DFT results

| compound | space group | functional | cell volume per atom [Å³ per atom] | experimental value |
|---|---|---|---|---|
| BaSr4S5 | R-3m, No. 166 | r2SCANh | 28.6 | - |
| Mg2Zr5Pt | I4/mcm | r2SCAN | 22.1 | - |
| SrIn2Po4 | Cccm, No. 66 | r2SCAN | 39.3 | - |
| LaPS | Pnma, No. 62 | r2SCAN | 23.4 | - |
| yttrium trihydride | P6_3, No. 173 | r2SCAN | 9.6 | YH3 (P-3c1): volume = 9.57 Å³/atom (diffraction) |
| CsTeClF6 | R3m | r2SCAN | 24.3 | - |
| cubic cobalt hexafluorozirconate | - | PBE | 16.9 | volume = 15.93 Å³/atom (diffraction) |
| CsCl-type thallium iodide | - | PBE | 39.3 | volume = 36.99 Å³/atom (diffraction) |
| thallium arsenic selenide | R3m, No. 160 | PBE | 37.6 | - |
| Ti2Co3Ni3 | P6_3/mmc, No. 194 | r2SCAN | 11.5 | - |
| Eu2MgF6 | P-3m1 | r2SCAN | 12.6 | - |
| delafossite AgRhO2 | R-3m | r2SCAN+rVV10 | 12.6 | - |
| CsK2As7 | Cc, No. 9 | r2SCAN | 34.3 | - |
| TiRhP | Pnma | r2SCAN | 13.7 | - |
| cesium hexabromoniobate(V) | R-3, No. 148 | PBE | 38.8 | - |
| Li2MgBeH6 | P-1 | r2SCAN | 8.9 | - |